First-principles data

Calculations on C6H2Cl2O4 (P21/c) (+2% biaxial strain in the (001) plane) with HSE06+D3 yield an a of 7.783 angstrom, a unit-cell edge length b of 5.554 angstrom, a c-axis length of 10.41 angstrom, a ρ_calc of 1.921 g/cm³, a mean distance to the closest neighbouring atom of 1.255 angstrom and a shortest C–neighbor distance in the first coordination shell of 1.225 angstrom. In experiments on C6H2Cl2O4 (P21/c), a = 7.534 Å (single crystal, 100 K, single-crystal X-ray diffraction, on the paper's own axes).
Calculations on Sr₄Ga₆O₁₂S (I4̄3m, no. 217) with r2SCAN yield an a of 9.513 angstrom, a ρ_calc of 3.830 g/cm³ and a mean distance to the closest neighbouring atom of 1.991 angstrom.
With r2SCAN, we obtain for CaMgSb (I4/mmm) (-1% uniaxial strain along [001]) an a of 4.468 angstrom, a c-axis length of 15.98 angstrom, a ρ_calc of 3.877 g/cm³, a mean distance to the closest neighbouring atom of 3.115 angstrom, a shortest Sb–neighbor distance in the first coordination shell of 3.072 angstrom and a longest Sb bond length in the first coordination shell of 3.210 angstrom.
Calculations on intermetallic Mn₄FePtNi₄ (P4mm, no. 99) ((001) in-plane biaxial strain of +1.6%) with PBEsol yield an a of 2.940 angstrom, a c-axis length of 14.04 angstrom, a ρ_calc of 9.652 g/cm³, a mean distance to the closest neighbouring atom of 2.482 angstrom, a shortest Pt–neighbor distance in the first coordination shell of 2.556 angstrom and a longest Pt bond length in the first coordination shell of 2.951 angstrom.
With PBEsol, we obtain for MnFeRhGe (F-43m) an a of 5.818 angstrom, a ρ_calc of 9.659 g/cm³ and a mean distance to the closest neighbouring atom of 2.519 angstrom.
Calculations on CdHgSe2 (P4/mmm) (at 0.5 GPa) with r2SCAN yield an a of 4.005 angstrom, a c-axis length of 17.43 angstrom, a ρ_calc of 8.387 g/cm³, a mean distance to the closest neighbouring atom of 2.830 angstrom, a shortest Cd–neighbor distance in the first coordination shell of 2.823 angstrom and a longest Cd bond length in the first coordination shell of 2.851 angstrom.
With r2SCAN, we obtain for Mg4Sc6HfZr (I4/mmm) (-2% biaxial strain in the (001) plane) an a of 4.520 angstrom, a c-axis length of 27.32 angstrom, a ρ_calc of 3.789 g/cm³, a mean distance to the closest neighbouring atom of 3.182 angstrom, a shortest Mg–neighbor distance in the first coordination shell of 3.192 angstrom and a longest Mg bond length in the first coordination shell of 3.261 angstrom.
Calculations on aluminum antimonide (AlSb) (Pa3̄, no. 205) with PBEsol yield an a of 7.517 angstrom, a ρ_calc of 4.651 g/cm³, a mean distance to the closest neighbouring atom of 2.652 angstrom and a shortest interatomic distance involving Al of 2.652 angstrom. In experiments on AlSb (zincblende, F-43m), the density is 4.29 g/cm³ (300 K).
Calculations on Sc3Hf2N4 (R-3m) (+0.5% uniaxial strain along [0001]) with r2SCAN yield an a of 3.196 angstrom, a c-axis length of 39.57 angstrom, a ρ_calc of 7.799 g/cm³, a mean distance to the closest neighbouring atom of 2.242 angstrom, a shortest Sc–neighbor distance in the first coordination shell of 2.225 angstrom and a longest Sc bond length in the first coordination shell of 2.263 angstrom.
Calculations on calcium gold gallium germanide (Ca₂Au₄GaGe₃) (P4̄m2, no. 115) (pressurized to 4 GPa) with r2SCAN yield an a of 4.245 angstrom, a c-axis length of 10.83 angstrom, a ρ_calc of 9.832 g/cm³, a mean distance to the closest neighbouring atom of 2.660 angstrom, a shortest Au–neighbor distance in the first coordination shell of 2.454 angstrom and a longest Au bond length in the first coordination shell of 2.590 angstrom.
Calculations on V2CAs2 (R-3m) (+1.5% biaxial strain in the (0001) plane) with r2SCAN+D3(BJ) yield an a of 3.013 angstrom, a c-axis length of 28.28 angstrom, a ρ_calc of 5.907 g/cm³, a mean distance to the closest neighbouring atom of 2.262 angstrom, a shortest As–neighbor distance in the first coordination shell of 2.579 angstrom and a longest As bond length in the first coordination shell of 2.579 angstrom.
Calculations on intermetallic Fe₆AlSn (P4/mmm, no. 123) with PBEsol yield an a of 4.048 angstrom, a c-axis length of 5.919 angstrom, a ρ_calc of 8.230 g/cm³ and a mean distance to the closest neighbouring atom of 2.483 angstrom.
With PBEsol, we obtain for intermetallic Ti₂Co (I4/mmm, no. 139) an a of 2.953 angstrom, a c-axis length of 9.454 angstrom, a ρ_calc of 6.231 g/cm³, a mean distance to the closest neighbouring atom of 2.555 angstrom, a shortest Ti–neighbor distance in the first coordination shell of 2.555 angstrom and a longest Ti bond length in the first coordination shell of 3.255 angstrom.
With r2SCAN, we obtain for Sr3VN3 (Cmcm) an a of 8.901 angstrom, a unit-cell edge length b of 10.88 angstrom, a c-axis length of 5.422 angstrom, a ρ_calc of 4.500 g/cm³ and a mean distance to the closest neighbouring atom of 2.155 angstrom.
Calculations on FeGe2 (I4/mcm) with PBEsol yield an a of 5.808 angstrom, a c-axis length of 4.881 angstrom, a ρ_calc of 8.114 g/cm³ and a mean distance to the closest neighbouring atom of 2.486 angstrom. In the lab, it shows a = 5.9, c = 4.94 Å (tetragonal) and a density of 7.7 g/cm³ (tetragonal).
Calculations on CoNi5 (P2/m) with PBEsol yield an a of 4.247 angstrom, a unit-cell edge length b of 2.440 angstrom, a c-axis length of 6.002 angstrom, a ρ_calc of 9.408 g/cm³, a mean distance to the closest neighbouring atom of 2.437 angstrom and a lattice parameter β (conventional cell) of 90.24 deg.